Simulation summary

When Mg5NiPt6 in Immm is calculated with r2SCAN meta-GGA, the EFG tensor eigenvalue Vzz for Ni is -8.34 ×10²¹ V/m², the ηQ(Ni) is 0.79, the magnitude of e²qQ/h at the Ni site is 32.7 MHz and the highest Ni NQR frequency is 17.9 MHz. When Nb3C2As in P63/mmc is calculated with r2SCAN meta-GGA, the EFG tensor eigenvalue Vzz for C is 0.35 ×10²¹ V/m², the ηQ(C) is 0.00, the EFG tensor eigenvalue Vzz for As is -6.14 ×10²¹ V/m², the ηQ(As) is 0.00, the magnitude of e²qQ/h at the As site is 46.2 MHz and the highest As NQR frequency is 23.1 MHz. When RbOsO3 in P63/mmc is calculated with r2SCAN meta-GGA, the EFG tensor eigenvalue Vzz for Rb is 2.50 ×10²¹ V/m², the ηQ(Rb) is 0.00, the magnitude of e²qQ/h at the Rb site is 8.07 MHz, the highest Rb NQR frequency is 4.04 MHz, the EFG tensor eigenvalue Vzz for O is -4.32 ×10²¹ V/m² and the ηQ(O) is 0.56. When Cs2Rb4Zn2O5 in C2/m is calculated with r2SCAN meta-GGA, the conduction-band effective mass is 0.41 mₑ. We ran r2SCAN meta-GGA on BaAu4Ge12 in Im-3 and found that its ωp is 2.43 eV, its square root of the mean-square Fermi velocity is 4.28 ×10⁵ m/s and its ρλ is 39.8 ×10⁻¹⁶ Ω m². We ran r2SCAN meta-GGA on V6C3N in R3 and found that its product of resistivity and electron mean free path along the least favourable axis is 15.4 ×10⁻¹⁶ Ω m². When V4AuAlC2 in P-6m2 is calculated with r2SCAN meta-GGA, the second-order elastic constant C11 is 365 GPa, the second-order elastic constant C12 is 103 GPa, the second-order elastic constant C13 is 123 GPa, the second-order elastic constant C33 is 343 GPa and the second-order elastic constant C44 is 108 GPa. We ran r2SCAN meta-GGA on Sc3Cu2Ga9 in Immm and found that its Ga–Ga nearest-neighbor distance is 2.44 Å, its minimum copper–gallium bond distance d_min is 2.46 Å and its minimum scandium–gallium bond distance d_min is 2.94 Å. We ran r2SCAN meta-GGA on Ta2Fe6B in I4/mmm and found that its Fermi-level density of states is 0.72 per eV per atom. We ran r2SCAN meta-GGA on tripod kagome Gd3Mg2Sb3O14 and found that its E_hull is 0.0 meV per atom, its E_coh is 5.53 eV atom⁻¹, its density ρ is 6.78 g/cc and its E_form (SOC) is -2.667 eV atom⁻¹. We ran r2SCAN+U on RbVO(PO4) in P212121 and found that its theoretical bandgap is 2.71 eV. When Hf8C3N2 in C2/m is calculated with r2SCAN meta-GGA, the second-order elastic constant C44 is 70.7 GPa, the second-order elastic constant C55 is 81.1 GPa, the second-order elastic constant C66 is 139 GPa, the second-order elastic constant C15 is 21.0 GPa, the second-order elastic constant C25 is -11.5 GPa and the second-order elastic constant C35 is 2.3 GPa. When LiEu2Pd4Si3 in P-4m2 is calculated with r2SCAN meta-GGA, the minimum palladium–silicon bond distance d_min is 2.43 Å, the minimum lithium–palladium bond distance d_min is 2.49 Å and the minimum europium–palladium bond distance d_min is 3.22 Å. When EuPd3 in Pm-3m is calculated with r2SCAN meta-GGA, the minimum europium–palladium bond distance d_min is 2.94 Å. When BaCoZn2Ga in P4/mmm is calculated with r2SCAN meta-GGA, the occupation n_4s per Ga atom is 1.6, the occupied Ga 4s band center relative to the Fermi level is -6.19 eV, the occupation n_4p per Ga atom is 2.9 and the occupied Ga 4p band center relative to the Fermi level is -2.42 eV. Measurements on Ho2S3 (P21/m) find a density of 5.92 g/cm³ (monoclinic). We ran r2SCAN meta-GGA on Ho2S3 in P21/m (remark: 4f levels left out) and found that its E_hull is 8 meV per atom and its density ρ is 6.05 g/cc. We ran r2SCAN+U shifted to the HSE06 gap on Mo(PO4)F in C2/m and found that its theoretical offset of the absorption onset above the band gap is 0.21 eV, its direct absorption edge (α = 10 μm⁻¹) is 3.64 eV, its direct absorption coefficient at 589 nm is 0.00 per μm and its η_max of an ideal 0.5 μm thick solar cell (direct transitions only) is 12.5 %. When KAu in Pm-3m is calculated with r2SCAN meta-GGA, the onset of interband transitions is 1.95 eV, the solar absorptance at zero transmittance is 71 %, the daylight transmittance of a 10 nm film is 52 % and the average imaginary part of the interband relative permittivity (800–2500 nm) is 0.00. When La4AsSe3 in Cmmm is calculated with r2SCAN+rVV10, the minimum lanthanum–arsenic bond distance d_min is 3.01 Å and the minimum lanthanum–selenium bond distance d_min is 3.05 Å. We ran r2SCAN meta-GGA on CaZrB4 in P6/mmm and found that its Ca 3d PDOS at EF (states/eV/Ca atom) is 0.57, its Zr 4d PDOS at EF (states/eV/Zr atom) is 0.45 and its B 2p PDOS at EF (states/eV/B atom) is 0.13. When Zr6PtGa in Pm-3 is calculated with r2SCAN meta-GGA, the second-order elastic constant C11 is 203 GPa, the second-order elastic constant C12 is 74.2 GPa and the second-order elastic constant C44 is 35.2 GPa. When C16H14IN3O2 (P1) is measured, the volume is 10.90 Å³/atom (293 K, diffraction). We ran r2SCAN+rVV10 on C16H14IN3O2 in P1 and found that its mean atomic volume is 10.2 Å³/atom. When CaRuAl4 in Pmma is calculated with r2SCAN meta-GGA, the σ_abs/V for a small spherical nanoparticle in water at λ = 400–700 nm is 13 μm²/μm³ and the σ_abs/V for a small spherical nanoparticle in water at λ = 700–1350 nm is 8.3 μm²/μm³. We ran HSE06 hybrid DFT on beta-FeMoO4 in C2/m and found that its size of the largest magnetic moment inside any iron atomic sphere is 3.47 μ_B. We ran r2SCAN meta-GGA on Y3RhPt2Ga2Sn in Amm2 (remark: metallic, and in good metals electrons carry most of the heat) and found that its B/G is 2.82, its vl is 4.28 km/s, its shear wave velocity is 2.10 km/s, its average sound speed v_avg is 2.36 km/s, its Debye temperature (ΘD) is 258 K and its minimum phonon thermal conductivity is 0.64 W m-1 K-1. We ran r2SCAN+rVV10 shifted to the HSE06 gap on Cd2AsBr in I-42d and found that its theoretical offset of the absorption onset above the band gap is 0.12 eV, its direct absorption edge (α = 10 μm⁻¹) is 2.59 eV, its direct absorption coefficient at 589 nm is 6.6 per μm and its η_max of an ideal 0.5 μm thick solar cell (direct transitions only) is 28.8 %. We ran r2SCAN meta-GGA on Sc3PdGa2 in P4/mmm and found that its second-order elastic constant C11 is 131 GPa, its second-order elastic constant C12 is 80.9 GPa, its second-order elastic constant C13 is 78.0 GPa, its second-order elastic constant C33 is 122 GPa, its second-order elastic constant C44 is 61.1 GPa and its second-order elastic constant C66 is 64.5 GPa. When C7H20Cl3CoN4O5 in Pc is calculated with r2SCAN+rVV10, the E_f is -0.36 eV atom⁻¹. We ran r2SCAN+U on Ba3ZnFe2O9 in P-3m1 and found that its mean Bader atomic volume of barium is 20.1 Å3, its mean Bader atomic volume of zinc is 8.4 Å3, its mean Bader atomic volume of iron is 6.8 Å3 and its mean Bader atomic volume of oxygen is 11.8 Å3. We ran r2SCAN meta-GGA on Ti2VAuN in P4/mmm and found that its maximum sphere-projected spin moment is 1.38 μ_B. We ran r2SCAN+rVV10 on C16H16FN3O4 in P-1 and found that its EFG tensor eigenvalue Vzz for F is 27.6 ×10²¹ V/m² and its ηQ(F) is 0.16. We ran r2SCAN meta-GGA on Mg2Co3Cu in R-3m and found that its mean net atomic charge of Mg from Bader analysis is 1.58 e, its mean net atomic charge of Co from Bader analysis is -0.77 e and its mean net atomic charge of Cu from Bader analysis is -0.84 e.